Simulation summary

formula, symmetry, system, method, remark, result, measured
tetragonal PuOBr, P4/nmm, -, DFT-r2SCAN, -, V/N 22.0 Å³/atom, volume 20.41 Å³/atom (diffraction)
monoclinic BaSn2F6, C2/c, valence-band holes, r2SCAN+SOC, -, maximum PF/τ at room temperature 10 ×10¹⁰ W/(m K² s); maximum PF/τ at 600 K 14 ×10¹⁰ W/(m K² s); maximum PF/τ at 900 K 17 ×10¹⁰ W/(m K² s), -
monoclinic MgSn(AsO4)2, C2/m, -, DFT-r2SCAN, -, highest polar LO phonon frequency 1004 cm^-1, -
tetragonal RhSbO4, I41md, conduction-band electrons, HSE06+SOC, -, Seebeck coefficient at 900 K and a carrier concentration of 1e+18 cm⁻³ -532 uV/K; Seebeck coefficient at 900 K and a carrier concentration of 1e+19 cm⁻³ -335 uV/K; Seebeck coefficient at 900 K and a carrier concentration of 1e+20 cm⁻³ -155 uV/K, -
B2 ScCu, Pm-3m, -, DFT-r2SCAN, -, unscreened plasma frequency 5.5 eV; r.m.s. band velocity at the Fermi level 0.57 ×10⁶ m/s; N(EF) for both spins 0.62 per eV per atom; λep 0.49; transport EPC parameter 0.63; energy below which phonons contribute 50% of the transport coupling constant λtr 8.6 meV, -
trigonal GaGeAsSe, P3m1, -, r2SCAN+rVV10 and r2SCAN, -, elastic tensor component C11 118 GPa; elastic tensor component C12 26.8 GPa; elastic tensor component C13 14.1 GPa; elastic tensor component C33 26.3 GPa; elastic tensor component C44 10.8 GPa; elastic tensor component C14 -6.2 GPa, -
Mg2ZnMoN4, I-42m, -, DFT-r2SCAN, -, ordinary index of refraction no (E ⊥ c) 2.451; index of refraction for c-polarized light 2.218, -
cubic Ba2AlSbO6, Fm-3m, -, DFT-r2SCAN, without LO-TO splitting, ω_max(Γ) 721 cm^-1, -